Computed values

formula & symmetry & case & theory & result & lab value \\
\hline
tetragonal HfSiSe & P4/nmm & under biaxial strain of +1% in the (001) plane & PBEsol & lattice constant a 3.623 Å; lattice constant c 8.132 Å; density 8.882 g/cm³; mean distance to the nearest neighbour 2.686 Å; shortest distance from Se to its first shell of neighbours 2.748 Å; longest distance from Se to its first shell of neighbours 3.215 Å & unstrained HfSiSe (P4/nmm): a = 3.63, c = 8.32 Å (diffraction); unstrained HfSiSe (tetragonal, P4/nmm): density = 8.65 g/cm³ (X-ray density) \\
WNi2Si3 & Pmc21 & - & PBE & lattice constant a 3.447 Å; lattice constant b 8.701 Å; lattice constant c 5.223 Å & - \\
portlandite (CaH$_{2}$O$_{2}$) & - & - & PBE+D3(BJ) & lattice constant a 3.588 Å; lattice constant c 4.757 Å; density 2.320 g/cm³; mean distance to the nearest neighbour 1.252 Å & a = 3.586, c = 4.88 Å (Cd(OH)2 type, 133 K, neutron diffraction), density = 2.24 g/cm³ (portlandite) \\
rhombohedral GeSb$_{2}$Se$_{2}$Te$_{2}$ & R3m & - & PBEsol & lattice constant a 4.109 Å; lattice constant c 37.95 Å; density 6.548 g/cm³; mean distance to the nearest neighbour 2.862 Å & - \\
orthorhombic ordered Hf$_{1.5}$Zr$_{0.5}$N & Amm2 & under biaxial strain of -3% in the (001) plane & PBE & lattice constant a 3.173 Å; lattice constant b 7.337 Å; lattice constant c 7.767 Å; density 12.03 g/cm³; mean distance to the nearest neighbour 2.199 Å; shortest distance from Hf to its first shell of neighbours 2.169 Å & - \\
orthorhombic tantalum molybdenum carbide (Ta$_{3}$Mo$_{2}$C$_{5}$) & Immm & under biaxial strain of -1% in the (100) plane & PBE & lattice constant a 3.146 Å; lattice constant b 4.393 Å; lattice constant c 15.58 Å; density 12.26 g/cm³; mean distance to the nearest neighbour 2.196 Å; shortest distance from Ta to its first shell of neighbours 2.196 Å & - \\
tetragonal sodium aluminum telluride (NaAlTe$_{2}$) & I4/mcm & under biaxial strain of -0.5% in the (001) plane & PBEsol & lattice constant a 8.079 Å; lattice constant c 6.788 Å; density 4.574 g/cm³; mean distance to the nearest neighbour 2.834 Å; shortest distance from Te to its first shell of neighbours 2.647 Å; longest distance from Te to its first shell of neighbours 2.647 Å & unstrained NaAlTe2 (I4/mcm): a = 8.31 Å \\
trigonal ordered Sn$_{0.5}$Ge$_{2.5}$C & P3m1 & - & rev-vdW-DF2 & lattice constant a 3.286 Å; lattice constant c 15.04 Å; density 5.972 g/cm³; mean distance to the nearest neighbour 2.239 Å & - \\
orthorhombic ordered InCl$_{0.5}$I$_{0.5}$ & Amm2 & under biaxial strain of +2.4% in the (001) plane & rVV10 & lattice constant a 4.855 Å; lattice constant b 4.802 Å; lattice constant c 12.24 Å; density 4.562 g/cm³; mean distance to the nearest neighbour 3.028 Å; shortest distance from In to its first shell of neighbours 2.831 Å & - \\
monoclinic barium bismuth tantalum oxide (Ba$_{2}$BiTaO$_{6}$) & C2/m & - & PBEsol & lattice constant a 10.40 Å; lattice constant b 6.009 Å; lattice constant c 6.088 Å; density 8.128 g/cm³; mean distance to the nearest neighbour 2.160 Å; β of the conventional cell 125.2 ° & - \\
tetragonal titanium tantalum oxide (TiTaO$_{4}$) & P$\bar{4}$m2 & under 8 GPa & PBEsol & lattice constant a 3.428 Å; lattice constant c 4.943 Å; density 8.369 g/cm³; mean distance to the nearest neighbour 1.974 Å; shortest distance from Ti to its first shell of neighbours 1.981 Å; longest distance from Ti to its first shell of neighbours 1.981 Å & - \\
monoclinic platinum iridium silicide (Pt$_{3}$IrSi$_{4}$) & Cm & under uniaxial strain of -1% in the [001] direction & r²SCAN & lattice constant a 11.05 Å; lattice constant b 7.215 Å; lattice constant c 5.929 Å; density 12.50 g/cm³; mean distance to the nearest neighbour 2.406 Å; shortest distance from Pt to its first shell of neighbours 2.408 Å & - \\
Ti3MoSi8 & C222 & - & PBEsol & lattice constant a 4.721 Å; lattice constant b 8.158 Å; lattice constant c 8.488 Å; density 4.716 g/cm³; mean distance to the nearest neighbour 2.508 Å; shortest distance from Si to its first shell of neighbours 2.494 Å & - \\
rhombohedral hafnium vanadium nitride (Hf$_{3}$V$_{2}$N$_{5}$) & R$\bar{3}$m & under uniaxial strain of +3% in the [0001] direction & PBE & lattice constant a 3.109 Å; lattice constant c 38.21 Å; density 11.01 g/cm³; mean distance to the nearest neighbour 2.184 Å; shortest distance from V to its first shell of neighbours 2.072 Å; longest distance from V to its first shell of neighbours 2.208 Å & - \\
α-quartz BeF$_{2}$ & - & - & PBEsol & lattice constant a 4.745 Å; lattice constant c 5.197 Å; density 2.311 g/cm³; mean distance to the nearest neighbour 1.552 Å; shortest distance from Be to its first shell of neighbours 1.552 Å; longest distance from Be to its first shell of neighbours 1.556 Å & a = 4.733, c = 5.179 Å (α-quartz type); BeF2 (amorphous): density = 1.986 g/cm³ (298 K) \\
Sr2ZrTiO6 & I4/m & +1% uniaxial strain along [001] & r²SCAN & lattice constant a 5.626 Å; lattice constant c 8.186 Å; density 5.259 g/cm³; mean distance to the nearest neighbour 2.110 Å; shortest distance from Ti to its first shell of neighbours 1.959 Å; longest distance from Ti to its first shell of neighbours 1.991 Å & - \\